Calculated properties

We ran HSE06 hybrid DFT on ScNa3I2Br4 [C2/c, no. 15] and found that its calculated least direct gap is 3.99 eV.
In the lab, CdTiO3 (R-3) shows a density of 5.8 g/cm³ (ilmenite). In the lab, CdTiO3 (R-3) shows a band gap of 4.0 eV (film, 151.04 nm, UV-Vis transmission). We ran r2SCANh on rhombohedral cadmium metatitanate and found that its calculated least direct gap is 4.52 eV, its density is 5.90 g/cm³ and its energy above competing phases is -27 meV/atom.
We ran r2SCAN+rVV10 on KFrS3 [Cmc21, no. 36] and found that its calculated least direct gap is 1.81 eV.
In the lab, Na2GeO3 (Cmc21) shows a density of 3.31 g/cm³ (295 K). When Na2GeO3 [Cmc21] is calculated with r2SCANh, the calculated least direct gap is 4.97 eV and the density is 3.38 g/cm³.
When MoFeI5 [Cmme, no. 67] is calculated with r2SCAN meta-GGA, the calculated least direct gap is 0.99 eV.
When TiBAsO6 [P1, no. 1] is calculated with HSE06 hybrid DFT, the calculated least direct gap is 5.77 eV, the density is 3.30 g/cm³ and the energy above competing phases is 45 meV/atom.
We ran r2SCANh on LuLiRb2Cl6 [Fm-3m, no. 225] and found that its calculated least direct gap is 6.66 eV, its density is 3.48 g/cm³ and its energy above competing phases is -14 meV/atom.
We ran HSE06 hybrid DFT on AcAsSe [P21/m, no. 11] and found that its calculated least direct gap is 0.91 eV and its calculated band gap with spin-orbit coupling is 0.88 eV.
When TiCaCs2F6 [Fm-3m, no. 225] is calculated with HSE06 hybrid DFT, the calculated least direct gap is 2.95 eV.
We ran HSE06 hybrid DFT on Y2SeS2 [Immm] and found that its calculated least direct gap is 3.15 eV.
We ran HSE06 hybrid DFT on Li6Ba10W5O28 [I-4] and found that its calculated least direct gap is 4.26 eV, its calculated band gap with spin-orbit coupling is 4.22 eV, its density is 6.52 g/cm³ and its energy above competing phases is 45 meV/atom.
We ran HSE06 hybrid DFT on Cs3TeO3I [R3m, no. 160] and found that its calculated least direct gap is 4.85 eV.
Experiment gives PbHfO3 (perovskite, Pbam) a band gap of 3.4 eV (optical measurement). When lead hafnium oxide [Pnma, no. 62] is calculated with HSE06 hybrid DFT, the calculated least direct gap is 3.24 eV and the calculated band gap with spin-orbit coupling is 2.73 eV.
In the lab, BaFe2P2O8 (R-3) shows an optical gap of 1.5 eV (optical spectroscopy). We ran r2SCAN meta-GGA on BaFe2P2O8 [C2, no. 5] and found that its calculated least direct gap is 1.13 eV.
We ran PBE+U on manganic fluoride [R-3, no. 148] and found that its calculated least direct gap is 1.17 eV.
When CdRb2SiS4 [I-42m, no. 121] is calculated with HSEsol, the calculated least direct gap is 4.11 eV, the density is 3.61 g/cm³ and the energy above competing phases is 45 meV/atom.
When SrCu2S2 [I4/mmm] is calculated with HSEsol, the calculated least direct gap is 2.02 eV, the density is 5.32 g/cm³ and the energy above competing phases is 46 meV/atom.
We ran HSE06 hybrid DFT on YTlCs2I6 [Fm-3m, no. 225] and found that its calculated least direct gap is 3.88 eV.
When Ca2GeSiN4 [Cm, no. 8] is calculated with r2SCANh, the calculated least direct gap is 3.12 eV and the density is 3.76 g/cm³.
We ran r2SCAN+rVV10 on TaSiICl7 [Pm, no. 6] and found that its calculated least direct gap is 1.60 eV.
We ran HSE06 hybrid DFT on NbIn3Te4 [I-43m, no. 217] and found that its calculated least direct gap is 1.50 eV, its density is 5.57 g/cm³ and its energy above competing phases is 219 meV/atom.
We ran r2SCANh on HgGeTeO6 [P312, no. 149] and found that its calculated least direct gap is 3.08 eV, its density is 7.48 g/cm³ and its energy above competing phases is -19 meV/atom.
We ran r2SCAN meta-GGA on CoMnO5As [C2/c, no. 15] and found that its calculated least direct gap is 1.09 eV.
We ran HSE06 hybrid DFT on LuPbLiO4 [Imma, no. 74] and found that its calculated least direct gap is 2.61 eV.
We ran r2SCAN meta-GGA on ScNiO3 [R3, no. 146] and found that its calculated least direct gap is 0.78 eV.
We ran HSE06 hybrid DFT on ScKTe2 [R-3m, no. 166] and found that its calculated least direct gap is 2.24 eV.
When Ru2SnTeS2 [Pc, no. 7] is calculated with DFT (PBE), the calculated least direct gap is 0.13 eV.
We ran HSE06 hybrid DFT on GaCuRb2Br6 [I4/m, no. 87] and found that its calculated least direct gap is 0.54 eV.
When thallium tin triiodide [R3c, no. 161] is calculated with HSE06 hybrid DFT, the calculated least direct gap is 1.64 eV.
We ran HSE06 hybrid DFT on HfZrO4 [P21] and found that its calculated least direct gap is 5.85 eV.
We ran HSE06 hybrid DFT on HgTiO3 [R-3c] and found that its calculated least direct gap is 2.86 eV, its density is 8.71 g/cm³ and its energy above competing phases is 102 meV/atom.
We ran r2SCAN+U on CoCuF6 [C2/m, no. 12] and found that its calculated least direct gap is 1.90 eV.